We ran PET-OMat-S (machine-learned potential) on Sn4AuIn4Cu (C2) and found that its formation energy is -0.06 eV per atom. When PbSnSeTe (P4/mmm) (at 1 GPa) is calculated with PBE, the volume is 31.5 Å³ per atom. When 3R graphite (C) (-0.75% equibiaxial strain in (0001)) is calculated with rev-vdW-DF2, the energy relative to the unstrained cell is 4.007 meV/atom and the mean in-plane stress, positive in tension is -9.702 GPa. We ran PBEsol on BAlP2 (R3m) and found that its volume is 15.8 Å³ per atom. When ZnCdK2Sb2 (P-6m2) is calculated with PET-MAD-S 1.6 (machine-learned potential) (remark: without LO-TO splitting), the highest zone-center phonon is 192 cm⁻¹. We ran HSE06@PBE on SiO2 (Cmce) and found that its calculated band gap is 7.20 eV. Experiment gives SiO2 (amorphous) a band gap of 8.9 eV (approximate). We ran HSE06 on CuH (P63mc) and found that its calculated band gap is 1.61 eV. When L12 Al3Ti (Pm-3m) is calculated with MACE-MPA-0 (machine-learned potential), the shear modulus (Hill average) is 66.42 GPa, the Young's modulus (Hill average) is 167.0 GPa, the energy relative to the I4/mmm structure is 17.44 meV/atom, the Poisson's ratio (Hill average) is 0.257, the longitudinal speed of sound in a polycrystal is 7.679 km/s and the transverse speed of sound in a polycrystal is 4.392 km/s. Experimentally, Al3Ti (I4/mmm) has a Poisson's ratio of 0.18. Experimentally, Al3Ti (tI8, I4/mmm) has a shear modulus of 93 GPa (polycrystal, average of single-crystal constants). Experimentally, Al3Ti (I4/mmm) has a Young's modulus of 215 GPa. When CoRu (Pm) (+1.5% equibiaxial strain in (001)) is calculated with LDA, the density of states within about 0.2 eV of the Fermi level is 1.436 states/eV per atom, the spin polarisation near the Fermi level is -5.59 % and the largest spin moment on one atom is 1.249 μB. When hexagonal GeSb4Te7 (P-3m1) is calculated with rev-vdW-DF2, the lattice constant a is 4.304 Å, the lattice constant c is 23.65 Å, the density is 6.358 g/cm³, the mean distance to the nearest neighbour is 3.033 Å, the shortest distance from Sb to its first shell of neighbours is 3.024 Å and the longest distance from Sb to its first shell of neighbours is 3.192 Å. As measured, it has a = 4.21, c = 23.65 Å (hexagonal) and a density of 6.503 g/cm³ (trigonal, calculated from lattice parameters). We ran r²SCAN on cubic TiLaO3 and found that its volume is 12.2 Å³ per atom. In the lab, it shows a volume of 12.05 Å³/atom (diffraction). We ran PBE+D3 on S (P3_121) and found that its volume is 25.7 Å³ per atom. As measured, S (Fddd) has a volume of 25.76 Å³/atom (298 K, diffraction).